DFT results

[r2SCAN+rVV10] SnSi₅P₆ (#8): calculated bandgap energy = 0.39 eV
[HSEsol+SOC] AuInS₄ (#12): calculated bandgap energy = 0.00 eV
[DFT-HSE06] Pd₅CdAs (#123): calculated bandgap energy = 0.00 eV
[TASK] LiZn₂GaO₄ (#121): calculated bandgap energy = 3.36 eV
[optB88-vdW] BaScAgS2Se (Cmcm), at 3 GPa: calculated bandgap energy = 1.07 eV
[HSE12] Cs2MgGeCl6 (Fm-3m): calculated bandgap energy = 4.34 eV
[PBEsol+DMFT] Ru₂Co₂Ni (#10), (001)-plane biaxial strain: -2%: calculated bandgap energy = 0.00 eV
[DFT-r2SCAN] W₂IrPt (#25): calculated bandgap energy = 0.00 eV
[DFT-r2SCAN] RbLi2SbBr6 (R-3), -0.8% biaxial strain in the (0001) plane: calculated bandgap energy = 3.29 eV
[DFT-HSE06] MoCu₂ (#191): calculated bandgap energy = 0.00 eV
[SCAN] LuCo₂Ge₂ (#139), uniaxial strain ε = -3% along [001]: calculated bandgap energy = 0.00 eV
[DD-r2SCANH+SOC] tetragonal LaVO₄ (#141), P = 3 GPa: calculated bandgap energy = 5.64 eV [experimental value: LaVO4 (monoclinic monazite, P21/c) at ambient pressure: band gap = 3.5 eV (powder)]
[OFR2] Ti₄SnN₂O (#187): calculated bandgap energy = 0.00 eV
[DFT-HSE06] VSiSb (#129), constrained to the NbSiSb lattice: calculated bandgap energy = 0.00 eV
[HSEsol] LuAl (#221): calculated bandgap energy = 0.00 eV
[M11-L] LiSrP (#194): calculated bandgap energy = 1.62 eV
[DFT-r2SCAN] α-SnSe (#62): calculated bandgap energy = 0.92 eV [experimental value: band gap = 0.9 eV (orthorhombic GeS type)]
[sX-LDA] Sb₅AlN₃P₃ (#156), constrained to the In₅AlN₃P₃ lattice: calculated bandgap energy = 0.00 eV
[DFT-HSE06] WAlO4 (Cmmm) (remark: doubtful): calculated bandgap energy = 0.80 eV
[DFT-HSE06] SrAu₂P (#119): calculated bandgap energy = 0.00 eV
[DFT-HSE06] Zr4Si2CN (P-3m1), -2.25% biaxial strain in the (0001) plane: calculated bandgap energy = 0.00 eV
[DFT-HSE06] CsRb₃K₂As₂ (#156), uniaxial strain ε = +1% along [0001]: calculated bandgap energy = 0.51 eV
[HISS+SOC] CsRbAu₂F₈ (#44): calculated bandgap energy = 5.82 eV
[DFT-HSE06] Mg3GeC2N6 (C2/m): calculated bandgap energy = 3.52 eV